Calculated properties

Crystal; Symmetry; System; Functional; Remark; Result; measured
magnesium silicon nitride; R3m, #160; -; PET-OMat-S+D3(BJ) (machine-learned potential); without LO-TO splitting; highest zone-center phonon frequency 1040 cm-1; MgSiN2 (wurtzite-derived orthorhombic, Pna21): highest zone-centre phonon = 1026 cm⁻¹ (powder, Raman)
ZrAl2CaO6; R32, #155; -; SevenNet-0 (machine-learned potential); -; volume 10.1 Å³/atom; -
WMoO6; P4mm; +1.6% uniaxial strain along [100], other dimensions held; HSEsol; -; theoretical smallest direct gap 1.113 eV; -
silicon dioxide; P212121, #19; +1.5% biaxial strain in the (100) plane, other dimensions held; PET-OMAD-S (machine-learned potential); -; "energy relative to the unstrained cell 1.060 meV/atom; mean in-plane stress, positive in tension 0.715 GPa"; -
GaAgCaSb2; P3m1, #156; -; PBEsol; -; "lattice constant a 4.527 Å; lattice constant c 7.360 Å; density 5.862 g/cm³; mean distance to the nearest neighbour 2.799 Å; shortest distance from Ga to its first shell of neighbours 2.683 Å; longest distance from Ga to its first shell of neighbours 2.810 Å"; -
beta-tin(IV) nitride; -; -; SevenNet-0+D3(BJ) (machine-learned potential); without LO-TO splitting; highest zone-center phonon frequency 727 cm-1; -
ordered Hf0.25Ti0.75O2; Cm, #8; +2% biaxial strain in the (100) plane; PBE0; -; theoretical smallest direct gap 4.704 eV; -
Al2In3P4Sb; Cm, #8; -; PET-OMAD-S (machine-learned potential); without LO-TO splitting; highest zone-center phonon frequency 417 cm-1; -
SnSiO4; C2/m; +2% biaxial strain in the (100) plane, other dimensions held; PBEsol; -; "mean distance to the nearest neighbour 1.701 Å; shortest distance from Sn to its first shell of neighbours 1.919 Å; longest distance from Sn to its first shell of neighbours 1.946 Å"; -
NbMoO5; Amm2; -; PBE; -; "density of states within about 0.2 eV of the Fermi level 0.302 states/eV per atom; spin polarisation near the Fermi level -5.51 %; largest spin moment on one atom 0.384 μB"; -
HfZr2TiS8; P3m1; -; PET-OMat-S (machine-learned potential); doubtful: it includes the strain energy of another functional's geometry; formation energy -1.47 eV/atom; -
Sc2Ca2CAs2; P-6m2, #187; +2.4% uniaxial strain along [0001]; PBE; -; volume 23.8 Å³/atom; -
ε-FeSi-type nickel monosilicide; -; -; PBE; -; formation energy -0.41 eV/atom; NiSi (Pnma): formation enthalpy = -86.3 kJ/mol
CdCaSi2O6; C2/c, #15; on the lattice of CaZnSi2O6; r²SCAN; -; "mean distance to the nearest neighbour 1.714 Å; mean distance from the Cd site to its 6 nearest neighbours 2.188 Å"; -
Ni2Pd3PtFe2; Amm2, #38; +3.6% uniaxial strain along [010]; PBEsol; -; net magnetic moment 1.14 μB/atom; -
SrAuH3; Pm-3m, #221; -; PET-OMat-S (machine-learned potential); -; "longitudinal speed of sound in a polycrystal 3.695 km/s; transverse speed of sound in a polycrystal 1.751 km/s; elastic Debye temperature 253.0 K"; -